Simulation summary

1. NbPd7 (space group Fm-3m), at 3 GPa: GFN1-xTB (tight binding) V/N 15.4 A^3/atom
2. AuCdSb (space group P213): PET-MAD-S 1.6 (machine-learned potential) V/N 24.7 A^3/atom
3. CH3N3O2Se (space group P-1): PET-OMat-S+D3(BJ) (machine-learned potential) V/N 12.1 A^3/atom
4. TiNi2Al (space group P4/mmm): GGA-PBEsol V/N 12.6 A^3/atom
5. In2Au2Sn3 (space group I4/mmm), [010] axis strained uniaxially by +1%: PET-OMat-S (machine-learned potential) V/N 24.7 A^3/atom
6. wurtzite InP (space group P63mc): Vashishta (force field) V/N 25.8 A^3/atom; vs experiment: InP (F-43m): volume = 25.41 Å³/atom (diffraction)
7. CsZnBi (space group P4/nmm): PBEsol+D3(BJ) V/N 31.6 A^3/atom
8. Co3RuPtNi3 (space group Fmmm): r2SCAN meta-GGA V/N 11.9 A^3/atom
9. Sc4AgHg2In (space group R-3m): SOGGA V/N 20.6 A^3/atom
10. La3Cu2Zn4 (space group C2/m): r2SCAN meta-GGA V/N 21.9 A^3/atom
11. Sn3Te4 (space group R-3m), +0.75% biaxial strain in the (0001) plane: rVV10 V/N 34.3 A^3/atom
12. CrPd6In (space group P4/mmm): CHGNet 0.3.0 (machine-learned potential) V/N 15.7 A^3/atom